Simulation summary

Stillinger-Weber (force field) predicts that trigonal Cd₃Zn₃S₄Se₂ in P3m1, no. 156 (remark: without LO-TO splitting) has a maximum zone-center phonon frequency (no LO-TO splitting) of 442 cm^-1.
In experiments on unstrained Si (4-layer polytype, P63/mmc), the highest zone-centre phonon is 516 cm⁻¹ (powder, Raman at room temperature). LDA predicts that hexagonal diamond Si in P63/mmc (+3% shear strain between [1-100] and [0001]) (remark: without LO-TO splitting) has a maximum zone-center phonon frequency (no LO-TO splitting) of 508 cm^-1.
EAM (force field) gives rhombohedral Ta₂PtAl₃ in R-3m, no. 166 (remark: doubtful: it relaxed to a cell whose proportions differ from the given one's by over 8%; without LO-TO splitting) a maximum zone-center phonon frequency (no LO-TO splitting) of 432 cm^-1.
SevenNet-l3i5 (machine-learned potential) predicts that orthorhombic HfMoGe in Pnma, no. 62 (uniaxial [010] strain of +0.5%) (remark: without LO-TO splitting) has a maximum zone-center phonon frequency (no LO-TO splitting) of 271 cm^-1.
PBEsol predicts that cubic AgGaC₄N₄ in P-43m, no. 215 (remark: without LO-TO splitting) has a maximum zone-center phonon frequency (no LO-TO splitting) of 2239 cm^-1.
PBEsol predicts that triclinic Mn₂As₃P₅ in P1, no. 1 (remark: without LO-TO splitting) has a maximum zone-center phonon frequency (no LO-TO splitting) of 472 cm^-1.
HSE06 gives tetragonal ZnGa₂SiAs₄ in I-42m, no. 121 (biaxially strained by +2% in the (100) plane, cell otherwise fixed) (remark: without LO-TO splitting) a maximum zone-center phonon frequency (no LO-TO splitting) of 375 cm^-1.
PET-OMat-S (machine-learned potential) gives ThSi2-type YSi2 in I41/amd (+1% biaxial strain in the (001) plane) (remark: without LO-TO splitting) a maximum zone-center phonon frequency (no LO-TO splitting) of 391 cm^-1.
r2SCAN gives trigonal Mg₂LuAs₂ in P-3m1, no. 164 (remark: without LO-TO splitting) a maximum zone-center phonon frequency (no LO-TO splitting) of 289 cm^-1.
HSE06 gives tetragonal MoPd₃ in I4/mmm, no. 139 (remark: without LO-TO splitting) a maximum zone-center phonon frequency (no LO-TO splitting) of 229 cm^-1.
PBEsol predicts that Sr2RuGa in R3m (at 1.5 GPa) (remark: without LO-TO splitting) has a maximum zone-center phonon frequency (no LO-TO splitting) of 259 cm^-1.
r2SCAN gives tetragonal LaLuCu₂O₂Se₂ in P4mm, no. 99 (under biaxial strain of -1% in the (100) plane) (remark: without LO-TO splitting) a maximum zone-center phonon frequency (no LO-TO splitting) of 499 cm^-1.
r2SCAN predicts that tetragonal Nb₄Au in I4/m, no. 87 (remark: without LO-TO splitting) has a maximum zone-center phonon frequency (no LO-TO splitting) of 227 cm^-1.
HSE06 gives Sn3Ge2C in I-4m2 (-2% uniaxial strain along [001]) (remark: without LO-TO splitting) a maximum zone-center phonon frequency (no LO-TO splitting) of 461 cm^-1.
PET-OMAD-S (machine-learned potential) gives MgCoGe in P4/nmm (+0.75% biaxial strain in the (001) plane) (remark: without LO-TO splitting) a maximum zone-center phonon frequency (no LO-TO splitting) of 288 cm^-1.
PET-OMat-S (machine-learned potential) gives cubic rubidium orthovanadate (Rb₃VO₄) in P-43m, no. 215 (remark: without LO-TO splitting) a maximum zone-center phonon frequency (no LO-TO splitting) of 774 cm^-1.
HSE06 predicts that rhombohedral nickel stannate (NiSnO₃) in R-3, no. 148 (uniaxial [11-20] strain of -1.5%) (remark: without LO-TO splitting) has a maximum zone-center phonon frequency (no LO-TO splitting) of 655 cm^-1.
r2SCAN predicts that trigonal RbCdBiF₆ in P312, no. 149 (remark: without LO-TO splitting) has a maximum zone-center phonon frequency (no LO-TO splitting) of 424 cm^-1.
HISS predicts that cubic CaYIr₄ in F-43m, no. 216 (under biaxial strain of +1% in the (001) plane) (remark: without LO-TO splitting) has a maximum zone-center phonon frequency (no LO-TO splitting) of 236 cm^-1.
r2SCAN predicts that orthorhombic Rb₄AuI₃ in Cmmm, no. 65 (remark: without LO-TO splitting) has a maximum zone-center phonon frequency (no LO-TO splitting) of 90 cm^-1.
Experiment gives SiO2 (P42/mnm) a highest zone-centre phonon of 966.2 cm⁻¹ (Raman). PBEsol predicts that beta-cristobalite silica in I-42d, no. 122 (remark: without LO-TO splitting) has a maximum zone-center phonon frequency (no LO-TO splitting) of 1110 cm^-1.
r2SCAN gives zinc silicate phase II (at 9 GPa) (remark: without LO-TO splitting) a maximum zone-center phonon frequency (no LO-TO splitting) of 974 cm^-1.
PBEsol predicts that cubic ScAgZnAl in F-43m, no. 216 (under biaxial strain of +3% in the (001) plane) (remark: without LO-TO splitting) has a maximum zone-center phonon frequency (no LO-TO splitting) of 256 cm^-1.
MACE-MPA-0 (machine-learned potential) predicts that orthorhombic OsAu₅ in Cmmm, no. 65 (remark: without LO-TO splitting) has a maximum zone-center phonon frequency (no LO-TO splitting) of 139 cm^-1.
LDA predicts that β1-Cu₃Al (remark: without LO-TO splitting) has a maximum zone-center phonon frequency (no LO-TO splitting) of 331 cm^-1.
PBEsol gives cubic MgSc₂In in Fm-3m, no. 225 (remark: without LO-TO splitting) a maximum zone-center phonon frequency (no LO-TO splitting) of 257 cm^-1.
r2SCAN gives Heusler TiFe₂Sn in Fm-3m, no. 225 (+3.6% shear, axes [001] and [110]) (remark: without LO-TO splitting) a maximum zone-center phonon frequency (no LO-TO splitting) of 285 cm^-1.
PET-OMAD-S (machine-learned potential) predicts that tetragonal Hf₄PtPd in P4/mmm, no. 123 (+2.4% axial strain along [001] at fixed cross-section) (remark: without LO-TO splitting) has a maximum zone-center phonon frequency (no LO-TO splitting) of 163 cm^-1.
PBEsol predicts that trigonal HfZrO in P3m1, no. 156 (remark: without LO-TO splitting) has a maximum zone-center phonon frequency (no LO-TO splitting) of 414 cm^-1.
r2SCAN gives Sr3CaF8 in I4/mmm (remark: without LO-TO splitting) a maximum zone-center phonon frequency (no LO-TO splitting) of 366 cm^-1.
GAM predicts that cubic Ir₂SnPb₃ in Pn-3m, no. 224 (+4.5% shear, axes [001] and [110]) (remark: doubtful: the k-mesh, or the interpolation on it, may be too coarse; without LO-TO splitting) has a maximum zone-center phonon frequency (no LO-TO splitting) of 121 cm^-1.
PBEsol predicts that tetragonal Mg₂NbCu₃ in P4/mmm, no. 123 (remark: without LO-TO splitting) has a maximum zone-center phonon frequency (no LO-TO splitting) of 263 cm^-1.